Computed values

compound	space group	case	functional	remark	theoretical electronic band gap [eV]	lab value
orthorhombic As₃N₅	Imm2, orthorhombic	(100) in-plane biaxial strain of -1.2%	PBE0@PBE	-	3.2	-
In₂SSe	-	2D slab, uniaxial strain of +1% in the sheet plane, transverse to the shortest primitive vector	DFT-PBEsol	-	1.7	-
trigonal GaSSeTl	P3m1, trigonal	(0001) in-plane biaxial strain of +2.25%	GW (G0W0@PBE)	doubtful: the step to a band edge, which was taken from another method's bands, may not hold here	0.0	-
hexagonal MoS₂Se₂W	P-6m2, hexagonal	-	DFT-PBE	-	0.6	MoS2Se2W (alloy, P63/mmc): optical gap 1.74 eV (nanostructure, UV-Vis absorbance)